Simulation summary

We ran r2SCAN+rVV10 on Li3LaCrN3 [R-3] and found that its crystal density is 4.74 g cm⁻³, its formation energy ΔE_cp relative to the most competing phases is 32 meV/atom and its cohesive energy E_c is 4.33 eV per atom. We ran r2SCAN meta-GGA on boron oxide [P61] and found that its calculated minimum direct band gap is 8.31 eV. We ran r2SCAN meta-GGA on Heusler GaMnIr2 and found that its crystal density is 15.25 g cm⁻³, its formation energy ΔE_cp relative to the most competing phases is -15 meV/atom, its cohesive energy E_c is 5.58 eV per atom and its electronic DOS g(E_F) is 0.43 per eV per atom. We ran r2SCAN meta-GGA on rhombohedral lead zirconate [R3c] and found that its formation energy is -2.71 eV per atom. When chromium(II) bromide [C2/m] (double counting: following, kelvin: 600) is calculated with PBEsol+DMFT at 600 K, the proportion of states on the magnetic ions at the poorer edge of the DMFT band gap, defined as 0 if the gap is absent or set by a broad band is 71 % and the DMFT average long-lived local moment per Cr atom is 4.0 μ_B. When PdCsIO5 [Imma] is calculated with r2SCAN+rVV10, the crystal density is 5.96 g cm⁻³, the formation energy ΔE_cp relative to the most competing phases is 85 meV/atom and the cohesive energy E_c is 3.40 eV per atom. When AgI [F-43m] is calculated with HSEsol, the volume is 34.3 Å³/atom. Measurements on AgI (F-43m) find a volume of 34.31 Å³/atom (diffraction). When orthorhombic BaI2 [Pnma] is calculated with r2SCAN+rVV10, the formation energy is -2.10 eV per atom. When BaI2 (Pnma) is measured, the formation enthalpy is -144 kcal/mol (PbCl2 type, 298 K). When La2NiRhO6 [P21/c] is calculated with r2SCAN meta-GGA, the crystal density is 7.27 g cm⁻³, the formation energy ΔE_cp relative to the most competing phases is 4 meV/atom, the cohesive energy E_c is 5.93 eV per atom and the electronic DOS g(E_F) is 0.11 per eV per atom. We ran r2SCAN meta-GGA on AlYC [Cmcm] and found that its total magnetic moment per atom is 0.00 μB/atom. When neodymium oxide [Pnma] is calculated with a learned potential, on a structure that the potential relaxed and DFT didn't, the MLIP-relaxed volume (no DFT relaxation) is 14.23 Å³/atom, the formation energy from a machine-learning potential on its own relaxed structure without DFT relaxation is -3.678 eV per atom and the machine-learned force field energy above the hull of competing phases (MLFF-optimised geometry, not optimised by DFT) is 61 meV/atom. When Nd2O3 (A-type, P-3m1) is measured, the formation enthalpy is -1809 kJ/mol, or -3.75 eV/atom. When Nd2O3 (P321) is measured, the volume is 15.35 Å³/atom (diffraction). We ran DFT (PBE) on Al4Si4C7 [P-3m1] and found that its crystal density is 3.05 g cm⁻³, its formation energy ΔE_cp relative to the most competing phases is 79 meV/atom and its cohesive energy E_c is 5.87 eV per atom. When (H3O)H2SO4(HSO4)·H2O [P1] (no spin) is calculated with r2SCAN meta-GGA, the formation energy is -1.16 eV per atom. When Na3As [Fm-3m] is calculated with HSEsol, the formation energy is -0.44 eV per atom. Measurements on Na3As (P63/mmc) find a formation enthalpy of -217.7 kJ/mol. We ran HSE06 hybrid DFT on Bi2LuO4Cl [P4/mmm] and found that its calculated band gap is 2.45 eV. We ran r2SCAN meta-GGA on InAuTi [F-43m] and found that its calculated band gap is 0.53 eV. We ran PBEsol+U+V on VTcI6 [P42/m] (element: V) and found that its average Hubbard interaction ⟨U⟩ by the linear-response (LR) method is 5.44 eV, its metal–ligand Hubbard ⟨V⟩ (LR) is 0.25 eV and its d character of the VBM (PBEsol+U+V) is 1 %. We ran r2SCAN+rVV10 on RuTiPbNaO6 [Cm] and found that its formation energy is -2.00 eV per atom. When Hf2SbS5Br [P1] is calculated with DFT (PBE), the formation energy is -1.18 eV per atom. We ran r2SCAN meta-GGA on Ag3HgVO4 [P1] and found that its formation energy is -1.18 eV per atom. We ran r2SCAN meta-GGA on copper oxysulfate [Fddd] and found that its formation energy ΔE_cp relative to the most competing phases is 39 meV/atom. We ran r2SCAN+U on brownmillerite-type ScFeSr2O5 and found that its total magnetic moment per atom is 0.00 μB/atom. When Li2Mn(SO4)F2 [P-1] is calculated with r2SCAN+U, the largest site-resolved magnetic moment is 4.20 μ_B, the saturation magnetisation μ_0M_s is 0.00 T and the E(lowest non-FM order) − E(FM) is -2 meV per magnetic atom. When Ti2ZrS6 [C2/m] is calculated with r2SCAN+rVV10, the volume is 20.5 Å³/atom. When LiLu2NbO6 [R3] is calculated with r2SCANh, the calculated band gap is 5.40 eV. We ran r2SCAN meta-GGA on Pt2MnZnO6 [Cmmm] (remark: the magnetic order is undecided) and found that its largest site-resolved magnetic moment is 2.82 μ_B, its saturation magnetisation μ_0M_s is 0.32 T, its spin polarization ratio at the Fermi energy (absolute value) is 77 % and its E(lowest non-FM order) − E(FM) is 2.4 meV per magnetic atom. We ran optB86b-vdW on PtTeI8 [C2] and found that its formation energy is -0.04 eV per atom. We ran r2SCAN meta-GGA on PdTl2Cl4 [P4/mmm] and found that its crystal density is 5.04 g cm⁻³, its formation energy ΔE_cp relative to the most competing phases is -8 meV/atom and its cohesive energy E_c is 2.93 eV per atom. We ran HSE06 hybrid DFT on AuCuBa2As2 [P-3m1] and found that its calculated band gap is 0.00 eV. When SiPN3 [Cc] is calculated with HSE06 hybrid DFT, the calculated minimum direct band gap is 5.84 eV. When LuPbRbF6 [Pc] is calculated with DFT (PBE), the volume is 19.7 Å³/atom. When Ca6Zr5TiF36 [P-3m1] is calculated with PBE0, the crystal density is 2.58 g cm⁻³ and the formation energy ΔE_cp relative to the most competing phases is 1 meV/atom.